GW (G₀W₀@PBEsol) predicts that 2H-germanium carbide (pressurized to 4.5 GPa) has a calculated smallest direct gap of 4.035 eV.
RPBE predicts that HfCd₃ (I4/mmm) has a volume of 22 Å³ per atom.
revTPSS predicts that rock-salt ZnO (Fm-3m) has a volume of 10 Å³ per atom. Experiment gives ZnO (P63mc) a volume of 11.90 Å³/atom (293 K, diffraction).
PBEsol predicts that rock-salt BaS (Fm-3m) (-0.5% biaxial strain in the (001) plane) (remark: doubtful) has a mean electron effective mass of 0.42 electron masses.
PW91 gives rock-salt scandium mononitride a density of states within about 0.2 eV of the Fermi level of 0.021 states/eV per atom.
r2SCAN gives marcasite-type iron diselenide a calculated band gap of 0.8 eV. Experimentally, it has a band gap of 0.9 eV.
LDA gives TaCo₃ (Pm3̄m) (using the TaIr₃ cell parameters) a density of states within about 0.2 eV of the Fermi level of 1.166 states/eV per atom, a mean Fermi velocity of 1.937 10⁵ m/s, a spin polarisation near the Fermi level of -73.14 % and a largest spin moment on one atom of 0.756 μB.
PBEsol gives bcc vanadium metal an electrons' mean free path at 300 K of 1.529 nm.
PBEsol gives elemental silver (sheared by +1.5% between the [110] and [001] axes) (remark: doubtful) a density of states within about 0.2 eV of the Fermi level of 0.263 states/eV per atom and an energy relative to the unstrained cell of 0.147 meV/atom.
PBEsol gives magnesium germanium nitride (R3̄m) (ε_[0001] = +1.6%, uniaxial) a mean transverse strain of -0.135 %.
LDA gives Li2AuSn (F-43m) (at 4 GPa) a density of states within about 0.2 eV of the Fermi level of 0.231 states/eV per atom and a mean Fermi velocity of 11.11 10⁵ m/s.
LAK gives half-Heusler zirconium nickel stannide a mean electron effective mass of 0.60 electron masses. As measured, ZrNiSn (F-43m) has an electron mass of 2.9 mₑ (a density-of-states mass, with all three valleys, at 17 K, by angle-resolved photoemission, on a single crystal doped with antimony).
optB88-vdW gives L10 PtZn a density of states within about 0.2 eV of the Fermi level of 0.231 states/eV per atom and a mean Fermi velocity of 11.03 10⁵ m/s.
PBEsol predicts that magnesite (magnesium carbonate) (biaxial ε∥ = +0.5%, (0001) plane) has a volume of 9 Å³ per atom. As measured, unstrained MgCO3 (R-3c) has a volume of 9.30 Å³/atom (diffraction).
SevenNet-l3i5 (machine-learned potential) predicts that RuIr (R-3m) has a volume of 14 Å³ per atom.
PBEsol predicts that L12 Zr₃Al (pressurized to 6 GPa) has a resistivity at 300 K of 28 μΩ cm. When Zr3Al (Pm-3m) at ambient pressure is measured, the resistivity is 93 μΩ cm (293 K).
WC gives ordered CdTe₀.₅S₀.₅ (P4̄m2) (remark: doubtful: it includes the strain energy of another functional's geometry) an energy of mixing from CdTe and CdS in the F-43m structure of 37.47 meV/atom.
PBEsol predicts that delta-AuSn has a lattice constant a of 4.336 Å, a lattice constant c of 5.540 Å, a density of 11.62 g/cm³, a mean distance to the nearest neighbour of 2.816 Å, a shortest distance from Au to its first shell of neighbours of 2.770 Å and a longest distance from Au to its first shell of neighbours of 2.861 Å. In the lab, it shows a = 4.323, c = 5.517 Å (δ) and a density of 11.74 g/cm³ (δ, NiAs type).
PW91 predicts that marcasite-type OsAs₂ has a calculated band gap of 0.6 eV. In the lab, it shows an optical gap of 0.9 eV (298 K, approximate, diffuse reflectance).
PBEsol gives NaLi₂Sb (Fm3̄m) a shear modulus (Hill average) of 24.88 GPa, a Young's modulus (Hill average) of 58.78 GPa, an elastic constant C11 of 52.42 GPa, an elastic constant C12 of 19.92 GPa and an elastic constant C44 of 33.10 GPa.
PET-OMat-S (machine-learned potential) predicts that AlB2-type titanium diboride (biaxial ε∥ = +1%, (0001) plane) has an energy relative to the unstrained cell of 3.494 meV/atom and a mean in-plane stress, positive in tension of 6.549 GPa.
WC predicts that zinc-blende CdTe (F-43m) (+2.4% biaxial strain in the (001) plane) has a mean electron effective mass of 0.05 electron masses. When unstrained CdTe (F-43m) is measured, the electron mass is 0.11 m_e (density-of-states).
HSE06@PBE gives zinc-blende carborundum (uniaxially strained by +2.4% along [110], zero transverse strain) a calculated band gap of 2.1 eV. In experiments on unstrained SiC (β (cubic, diamond-type), F-43m), the band gap is 2.2 eV.
HSE06@PBE gives Ga₂InP₃ (I4̄m2) a calculated smallest direct gap of 2.008 eV.
PBEsol predicts that WMoGe₂Si₂ (P4/mmm) has a lattice constant a of 3.247 Å, a lattice constant c of 8.008 Å, a density of 9.463 g/cm³ and a mean distance to the nearest neighbour of 2.623 Å.
PBEsol gives B2 CoAl (Pm-3m) (+2.25% biaxial strain in the (111) plane, other dimensions held) a mean distance to the nearest neighbour of 2.445 Å, a shortest distance from Co to its first shell of neighbours of 2.445 Å and a longest distance from Co to its first shell of neighbours of 2.493 Å.
PBEsol predicts that rutile zinc difluoride (pressurized to 8 GPa) has a lattice constant a of 4.591 Å, a lattice constant c of 3.101 Å, a density of 5.252 g/cm³, a mean distance to the nearest neighbour of 1.965 Å, a shortest distance from F to its first shell of neighbours of 1.965 Å and a longest distance from F to its first shell of neighbours of 2.011 Å. When ZnF2 (P42/mnm) at ambient pressure is measured, the density is 4.95 g/cm³ (298 K). When ZnF2 (rutile, P42/mnm) at ambient pressure is measured, a = 4.72, c = 3.14 Å.
LDA gives RhCuAl₂ (P4/mmm) a formation energy of -0.7 eV per atom.
r2SCAN gives AlB2-type tantalum diboride (pressurized to 2 GPa) a resistivity from phonons at 300 K (in the basal plane) of 11.02 μΩ cm, a resistivity from phonons at 300 K (along c) of 11.01 μΩ cm, an electron-phonon coupling constant λ of 1.058 and an electrons' mean free path at 300 K of 5.856 nm. Experimentally, TaB2 (P6/mmm) at ambient pressure has a resistivity of 14 μΩ cm.
PBE predicts that SnSiO₃ (R3̄) has a mean electron effective mass of 0.84 electron masses.
HSE06 gives InAl₂As₃ (P3m1) a calculated smallest direct gap of 1.707 eV.
PBE predicts that Hf₂Au (I4/mmm) has a volume of 21 Å³ per atom. As measured, it has a volume of 20.19 Å³/atom (diffraction).